Ga3 La1 Pt1 [I4mm]; r²SCAN; near-Fermi-level density of states (DOS, window half-width ≈ 0.2 eV): 0.422 states/eV per atom; ħω_p (directional average): 4.676 eV; free-carrier plasma energy in the ab plane: 4.882 eV; unscreened plasma frequency along c: 4.236 eV; ρ × λ (directional average): 14.97 10⁻¹⁶ Ω m²; in-plane ρ0 × λ (⊥ c): 13.76 10⁻¹⁶ Ω m²
Al1 Rh2 Si1 [P4/mmm]; MACE-MPA-0 (machine-learned potential); formation energy: -0.9 eV atom⁻¹
Al1 Ga3 Sb4 [Amm2]; GGA-PBEsol; calculated minimum vertical band gap: 0.169 eV
RuRhPtAl3 [Amm2], -3% biaxial strain in the (001) plane; HSE12; near-Fermi-level density of states (DOS, window half-width ≈ 0.2 eV): 0.138 states/eV per atom; strain energy per atom: 34.20 meV atom⁻¹; ⟨σ∥⟩ (tension positive): -14.23 GPa
SrPbLaTaO6 [Cm]; GGA-PBEsol; calculated minimum vertical band gap: 3.327 eV
I6 K2 Rb1 Sc1 [R3]; GGA-PBEsol; volume: 45 A^3/atom
Hf3 S1 Se2 Te3 [P3m1], (0001) biaxial strain, ε = -1.5%; HSE06+D3(BJ) (remark: doubtful); strain energy per atom: 4.183 meV atom⁻¹
Lu1 S3 Sc2 [P-3m1]; PET-OMat-S (machine-learned potential) (remark: without LO-TO splitting); highest phonon wavenumber at q = 0 (without LO–TO splitting): 298 cm-1
Al1 Be1 Ga1 Se4 [I-4], (001) biaxial strain, ε = +0.8%; HSE (remark: without LO-TO splitting); highest phonon wavenumber at q = 0 (without LO–TO splitting): 491 cm-1
Al1 Ca2 O6 Ta1 [R-3]; GGA-PBEsol; calculated band-gap energy: 4.2 eV
Rh5 Ta3 [Cmmm]; HSE (remark: without LO-TO splitting); highest phonon wavenumber at q = 0 (without LO–TO splitting): 220 cm-1
Ca4 Cs2 K1 Rb1 Sb4 [I4mm], -0.5% axial strain in the [100] direction; GGA-PBEsol; strain energy per atom: 0.098 meV atom⁻¹; stress along the uniaxial loading direction (positive for tension): -0.156 GPa
Al3GaSb2Bi2 [Fmm2]; HSE; volume: 31 A^3/atom
SrZnO2 [R-3m]; DD-RSH-CAM+SOC; calculated band-gap energy: 5.6 eV; vs measured: SrZnO2 (Pnma): band gap = 3.95 eV (nanostructure, optical absorption edge)
M'-yttrium tantalate, (010) biaxial strain, ε∥ = -1.5%, ε⊥ = 0; GGA-PBEsol; total (electronic + ionic) dielectric constant: 15
calcium hexafluorosilicate [Fm-3m]; AM05; wavenumber of the lowest-lying optical phonon at the Brillouin zone centre (negative if imaginary): 14.98 cm-1; orientationally averaged electronic relative permittivity εr,∞: 1.832; mean long-wavelength refractive index: 1.354; optical anisotropy Δn (ne − no): 0.000